compound & symmetry & system & theory & remark & result & measured \\
\hline
Sn3SiO8 & P2/m & - & optB86b-vdW & doubtful: it includes the strain energy of another functional's geometry & formation energy -2.06 eV/atom & - \\
ε-FeSi-type NiSi & - & (001) biaxial strain, ε = -1.2% & PBEsol & - & volume 11.1 Å³/atom & unstrained NiSi (Pnma): volume = 12.09 Å³/atom (diffraction) \\
Fe2BaS3 & Cmcm & +4.5% shear, axes [100] and [001] & PBEsol & - & density of states within about 0.4 eV of the Fermi level 0.608 states/eV per atom; energy relative to the unstrained cell 5.371 meV/atom; shear stress 2.017 GPa & - \\
KH3F4 & R-3c & +1.5% [1-100] uniaxial strain & PBE & - & energy relative to the unstrained cell 0.196 meV/atom; uniaxial stress, positive in tension 0.395 GPa & - \\
PtCo4Fe5 & P4/mmm & - & SevenNet-l3i5 (machine-learned potential) & - & volume 11.2 Å³/atom & - \\
AlSc2YN4 & Cm & - & r²SCAN+rVV10 & - & mean electron effective mass 0.30 m_e & - \\
In2AlP2Sb & Imm2 & +1% uniaxial strain along [001] & PBEsol & doubtful: the gap is so narrow that the bands may be inverted & mean electron effective mass 0.05 m_e & - \\
ScGa2AlO6 & R3 & R3 order with 50% unlike pairs & revPBE & doubtful: it includes the strain energy of another functional's geometry & energy relative to the R3 order with 46% unlike pairs -0.437 meV/atom & - \\
rock-salt GeS & - & - & r²SCAN & - & longitudinal speed of sound in a polycrystal 5.627 km/s; transverse speed of sound in a polycrystal 3.469 km/s; elastic Debye temperature 423.4 K & - \\
MoWS4 & P-6m2 & +1% [0001] uniaxial strain & HSE06@PBE & - & calculated band gap 1.47 eV & unstrained MoWS4 (alloy, P63/mmc): band gap = 1.4 eV (photoluminescence at ambient conditions) \\
SrCaO2 & R-3m & at 6 GPa & rigid-ion Morse (force field) & - & lowest optical phonon at the zone centre (negative if imaginary) 182.7 cm⁻¹ & - \\
Ag3Al & Fm-3m & - & LDA & - & density of states within about 0.2 eV of the Fermi level 0.254 states/eV per atom; mean Fermi velocity 13.72 10⁵ m/s; elastic constant C11 130.8 GPa; elastic constant C12 133.7 GPa; elastic constant C44 61.66 GPa & - \\
Ge3ZrO8 & P-4m2 & on the lattice of Hf3ZrO8 & r²SCAN & - & calculated band gap 0.22 eV & - \\
Zn4TeSe3 & P-43m & pressure: 2 GPa & HSE06@PBE & - & calculated smallest direct gap 1.959 eV & - \\
Ta2Mn2CaO9 & Cmc2_1 & - & PBE+U & - & volume 12.9 Å³/atom & - \\
Fe2CoNi & P3m1 & - & MACE-MPA-0 (machine-learned potential) & - & bulk modulus 160 GPa & - \\
Cs4ZnCl6 & Im-3m & +3% uniaxial strain along [001] & PBEsol & - & energy relative to the unstrained cell 1.298 meV/atom; uniaxial stress, positive in tension 0.458 GPa & - \\
PdFe2Ru & P4/mmm & pressure: 2 GPa & r²SCAN & doubtful & net magnetic moment 0.00 μB/atom & - \\
TaW & Cmmm & - & PBEsol & - & density of states within about 0.2 eV of the Fermi level 0.755 states/eV per atom; mean Fermi velocity 6.286 10⁵ m/s & - \\
Ti2SiN & R-3m & - & r²SCAN & - & density of states within about 0.2 eV of the Fermi level 0.641 states/eV per atom; mean Fermi velocity 4.219 10⁵ m/s & - \\
Al2GaInSb4 & Pmm2 & - & r²SCAN & - & bulk modulus 52 GPa & - \\
CdPbSSe & P3m1 & +0.5% [11-20] uniaxial strain & PBE & - & hole mass (harmonic mean over directions) 0.507 m_e; energy relative to the unstrained cell 0.073 meV/atom; uniaxial stress, positive in tension 0.232 GPa & - \\
RuTiSr2O6 & I4/m & (001) biaxial strain, ε = +2.4% & rev-vdW-DF2 & - & net magnetic moment 0.20 μB/atom & - \\
ilmenite-type TiMgO3 & - & - & PBEsol & - & bulk modulus 173 GPa & bulk modulus = 161 GPa (single crystal, high-pressure single-crystal X-ray diffraction) \\